First-principles data

Task: estimate the PBEsol result for Sr2VReO6 (space group Fm-3m, #225).
Answer: electronic density of states near the Fermi level (within about 0.4 eV) 0.397 states/eV per atom, spin polarisation in the vicinity of the Fermi level -6.11 % and maximum atom-resolved spin moment 0.324 μB

Task: estimate the PBEsol result for the (100) surface of HgGeSe2 (space group Pmn21) (9.8 Å film).
Answer: calculated lowest direct band-gap energy E_dir 0.555 eV

Q: What does PBEsol give for a (100) slab of niobium diphosphide (NbP2) (space group C2/m, #12) (3.9 Å thin film)?
A: The workfunction is 4.1 eV.

Task: estimate the r2SCAN result for the (11-20) O3-type sodium thiochromite surface (5.3 Å thin film).
Answer: ionization potential (IP) 4.1 eV

Q: What does HSE06@PBE give for neutral Mg on the Zn site (site 3 of 3) in ordered Mg0.4Zn0.6S (space group Cm, #8) (30-atom simulation cell)?
A: The calculated widest gap in the density of states around EF is 3.727 eV and the calculated gap between the highest occupied and lowest unoccupied levels is 3.727 eV.

Task: estimate the PBE result for neutral vanadium on the Sb site in V6AlSb (space group Pm-3, #200) (32-atom simulation cell).
Answer: electronic density of states near the Fermi level (within about 0.4 eV) 1.269 states/eV per atom

Task: estimate the revPBE+D3(BJ) result for the (11-20) LiCuS surface (space group P6_3/mmc, #194) (9.7 Å thin film) (remark: doubtful: it includes the strain energy of another functional's geometry).
Answer: surface formation energy 1.1 J m-2

Q: What does SevenNet-l3i5 (machine-learned potential) give for neutral S on the Se site in ordered MoSSe0.5Te0.5 (space group P3m1, #156) (24-site supercell, all Δμ = 0 relative to the elemental phases) (remark: doubtful: it includes the strain energy of another functional's geometry)?
A: The E_f is -0.3 eV.

Task: estimate the PET-MAD-S 1.6 (machine-learned potential) result for neutral interstitial Se in ordered SnPtS0.5Se3.5 (space group P3m1, #156) (36-site supercell, all Δμ = 0 relative to the elemental phases) (remark: doubtful: it includes the strain energy of another functional's geometry).
Answer: E_f 3.1 eV

Q: What does PBE give for ordered GaP0.2As0.4Sb0.4 (space group R3m, #160) (remark: doubtful: it includes the strain energy of another functional's geometry)?
A: The formation energy is -0.2 eV atom⁻¹.

Task: estimate the r2SCAN result for NbVN2 (space group P-6m2, #187).
Answer: electronic density of states near the Fermi level (within about 0.4 eV) 0.184 states/eV per atom

Task: estimate the PBEsol result for the (001) MgAl surface (space group P2/m, #10) (15.1 Å thin film).
Answer: electronic density of states near the Fermi level (within about 0.2 eV) 0.389 states/eV per atom

Task: estimate the PBEsol result for the (100) TaMnSi4 surface (space group C2/m, #12) (3.9 Å thin film).
Answer: electronic density of states near the Fermi level (within about 0.2 eV) 0.757 states/eV per atom, spin polarisation in the vicinity of the Fermi level 19.51 % and maximum atom-resolved spin moment 1.877 μB

Q: What does r²SCAN+D3(BJ) give for a freestanding sheet of ordered BiSbSe0.5Te2.5 (remark: doubtful)?
A: The electron affinity χ is 4.5 eV.

Q: What does PBEsol give for a neutral O interstitial in Ba2NbTiO6 (space group P4/mmm) (30-atom cell) (remark: doubtful)?
A: The electronic density of states near the Fermi level (within about 0.4 eV) is 0.107 states/eV per atom.

Q: What does HSE06 give for the (001) ordered Zr0.5Ti0.5O2 surface (space group P2/c, #13) (7.6 Å thin film)?
A: The ionization potential (IP) is 7.1 eV.

Q: What does optB88-vdW give for the (001) Au2AgSn surface (space group Cmcm, #63) (4.9 Å thin film) (remark: doubtful: it includes the strain energy of another functional's geometry)?
A: The surface formation energy is 0.6 J m-2.

Task: estimate the r2SCAN result for gadolinium oxyselenide (Gd2O2Se) (space group P-3m1, #164).
Answer: maximum atom-resolved spin moment 6.854 μB

Task: estimate the LDA result for Ta3Nb2 (space group C2/m).
Answer: atomic volume 17 Å³ per atom

Task: estimate the PBEsol result for a substitutional Mn impurity at the Ti site in Zr2TiN3 (space group P-3m1, #164) (1-in-4 replacement) (remark: doubtful).
Answer: electronic density of states near the Fermi level (within about 0.4 eV) 0.383 states/eV per atom, total spin moment per cell 4.09 μB and maximum atom-resolved spin moment 3.761 μB

Task: estimate the PBEsol result for a substitutional Cd impurity at the Au site in Cr3Si-type V3Au (1-in-8 replacement).
Answer: electronic density of states near the Fermi level (within about 0.4 eV) 1.379 states/eV per atom, spin polarisation in the vicinity of the Fermi level 0.56 % and maximum atom-resolved spin moment 0.030 μB

Q: What does LDA+SOC give for a freestanding sheet of zirconium triselenide (ZrSe3) (space group P2_1/m, #11) (1L)?
A: The electron affinity χ is 5.0 eV.

Task: estimate the BLYP+D3 result for Zn2PBr (space group R3m).
Answer: calculated band-gap energy 0.0 eV

Task: estimate the r2SCAN result for a substitutional Pd impurity at the Ni site in CoPt2NiSi4 (space group Pm, #6) (1-in-4 replacement).
Answer: electronic density of states near the Fermi level (within about 0.4 eV) 0.275 states/eV per atom

Q: What does PET-OMAD-S (machine-learned potential) give for AgAu (space group P4/mmm, #123)?
A: The shear modulus (VRH average) is 38.14 GPa, the Hill-averaged Young's modulus is 104.5 GPa and the ΔH_mix from the Fm-3m end members Ag and Au is -57.90 meV atom⁻¹.

Task: estimate the PBE+D3(BJ) result for neutral interstitial S in ordered WS1.75Se0.25 (space group P3m1, #156) (48-site supercell, all Δμ = 0 relative to the elemental phases).
Answer: E_f 1.8 eV

In experiments on AlN (P63mc), the ionisation energy is 9.5 eV (air-exposed epitaxial film, unchanged after sputter and anneal, synchrotron ARUPS).
Q: What does PBE give for the (11-20) wurtzite aluminium nitride surface (space group P6_3mc, #186) (6.3 Å thin film)?
A: The ionization potential (IP) is 5.8 eV.

Task: estimate the LDA result for the (10-10) wurtzite carborundum surface (hydrogen-terminated film, 13.3 Å thick).
Answer: surface formation energy with respect to the bulk and H2 molecules -0.105 J m-2

Task: estimate the LDA result for the (010) PdNiSi2 surface (space group Pmc2_1, #26) (11.9 Å thin film).
Answer: workfunction 4.6 eV

Task: estimate the WC result for the (110) MnPdNiAl surface (space group P4mm, #99) (8.3 Å thin film) (remark: doubtful: it includes the strain energy of another functional's geometry).
Answer: surface formation energy 1.8 J m-2

When InSe (R3m) is measured, the work function is 4.5 eV ((001) face, XPS secondary-electron cutoff).
Task: estimate the WC result for a (010) slab of indium(II) selenide (InSe) (space group Pnnm, #58) (22.1 Å thin film).
Answer: workfunction 4.3 eV

Q: What does SevenNet-l3i5+D3(BJ) (machine-learned potential) give for MgCdZnO3 (space group Cm, #8)?
A: The formation energy is -1.7 eV atom⁻¹.